Simulation summary

We ran r2SCANh on Ra₂ThTiO₆ [No. 38] and found that its calculated minimum vertical gap between the valence and conduction bands is 4.56 eV, its mass per unit volume is 8.07 g/cc and its signed distance to the hull of all other phases (positive above) is 83 meV atom⁻¹.
Experiment gives KBF4 (Pnma) a formation enthalpy of -1881.5 kJ/mol, or -3.2501 eV/atom (298 K). When KBF₄ [No. 82] is calculated with DFT-PBE, the formation energy per atom is -2.99 eV atom⁻¹.
We ran r2SCAN+rVV10 on Ti₃O₄F₄ [No. 115] and found that its V/N is 11.3 Å^3/atom.
When Fe3Co4Al [P4/mmm] is calculated with DFT-r2SCAN, the V/N is 11.4 Å^3/atom.
When Na₂WTcO₆ [No. 11] is calculated with r2SCAN+rVV10, the mass per unit volume is 6.33 g/cc, the signed distance to the hull of all other phases (positive above) is 12 meV atom⁻¹ and the cohesive energy per atom is 5.59 eV atom⁻¹.
We ran DFT-PBE on RbICl₄ [No. 140] and found that its formation energy per atom is -0.90 eV atom⁻¹.
We ran DFT-r2SCAN on CaI₂O₈ [No. 3] and found that its V/N is 14.3 Å^3/atom.
When Tl2SnF6 [P-3m1] is calculated with r2SCAN+rVV10, the mass per unit volume is 7.27 g/cc, the signed distance to the hull of all other phases (positive above) is -67 meV atom⁻¹ and the cohesive energy per atom is 3.99 eV atom⁻¹.
We ran DFT-PBE on MnFeCo4Si2 [P4/mmm] and found that its formation energy per atom is -0.40 eV atom⁻¹.
When Tc₃Ge₃As₄ [No. 166] is calculated with r2SCAN+rVV10, the mass per unit volume is 8.07 g/cc, the signed distance to the hull of all other phases (positive above) is 70 meV atom⁻¹, the cohesive energy per atom is 4.62 eV atom⁻¹ and the density of states at the Fermi level is 0.34 per eV per atom.
We ran DFT-r2SCAN on NaVTeO₆ [No. 143] and found that its mass per unit volume is 4.34 g/cc, its signed distance to the hull of all other phases (positive above) is 37 meV atom⁻¹ and its cohesive energy per atom is 4.56 eV atom⁻¹.
We ran G0W0@r2SCAN on CsBaF₃ [No. 62] and found that its smallest direct quasiparticle gap from G0W0 on top of r2SCAN is 9.48 eV and its Eg,dir − Eg (G0W0 on r2SCAN) is 0.00 eV.
We ran r2SCAN+U on MgNi₆O₇ [No. 148] and found that its V/N is 9.2 Å^3/atom.
When UMoB₄ [No. 65] (spin polarisation off) is calculated with DFT-r2SCAN, the V/N is 10.4 Å^3/atom.
When BiSnS₂ [No. 166] is calculated with DFT-r2SCAN, the calculated electronic band gap is 0.00 eV.
In experiments on TiH1.5 (alloy, Fm-3m), the formation enthalpy is -98.39 kJ/mol (reaction calorimetry with H2 gas at 323 K). When Ti₂H₃ [No. 224] is calculated with DFT-PBE, the formation energy per atom is -0.43 eV atom⁻¹.
When Lu10Mn12CuC18 [R3m] is calculated with DFT-r2SCAN (remark: the magnetic order is undecided), the maximum local moment m_max is 1.53 μB, the spontaneous magnetization is 0.02 T and the modulus of the electron spin polarization P(EF) is 57 %.
When SrBe₂WO₆ [No. 88] is calculated with DFT-HSE06, the calculated electronic band gap is 4.81 eV.
When Gd₂VO₄(AsO₄) [No. 119] is calculated with DFT-r2SCAN (remark: the magnetic order is undecided), the net spin moment is 0.00 Bohr magnetons per atom.
We ran r2SCAN+U+rVV10 on Rb₂NbVBr₆ [No. 164] and found that its maximum local moment m_max is 2.47 μB, its spontaneous magnetization is 0.00 T and its lowest energy among non-FM spin configurations, referenced to FM is -268 meV per magnetic atom.
When ordered Rb₀.₅K₁.₅O [No. 132] is calculated with DFT-r2SCAN, the net spin moment is 0.00 Bohr magnetons per atom.
We ran DFT-r2SCAN on (CH₄O)(Cl₂) [No. 4] and found that its V/N is 15.7 Å^3/atom.
We ran r2SCAN+rVV10 on Na₂TlGaSe₄ [No. 82] and found that its formation energy per atom is -0.83 eV atom⁻¹.
We ran DFT-PBE on MnSiB [No. 63] (spin polarisation off) and found that its V/N is 9.4 Å^3/atom.
We ran DFT-r2SCAN on Eu₂H₃Cl [No. 164] (remark: the magnetic order is undecided) and found that its net spin moment is 2.33 Bohr magnetons per atom.
We ran r2SCAN+U on Li₃Ni₄Al₃O₁₀ [No. 6] and found that its formation energy per atom is -2.27 eV atom⁻¹.
We ran HSEsol on RbCdAs [No. 63] and found that its calculated electronic band gap is 0.29 eV.
We ran DFT-r2SCAN on CoFe2V3O8 [R-3m] and found that its V/N is 10.4 Å^3/atom.
We ran r2SCAN+U (U by linear response) on Co₃F₈ [No. 2] (element: Co) and found that its Eg (r2SCAN with its own linear-response U, no V) is 3.26 eV.
We ran r2SCAN+U+rVV10 on FeNbCl₈ [No. 63] and found that its calculated minimum vertical gap between the valence and conduction bands is 2.34 eV.
We ran DFT-r2SCAN on CsCl-type LaAg and found that its shear modulus μ is 18 GPa and its Young's modulus is 49 GPa.
We ran DFT-PBEsol on Li9Sm3Tl4 [C2] and found that its formation energy per atom is -0.24 eV atom⁻¹.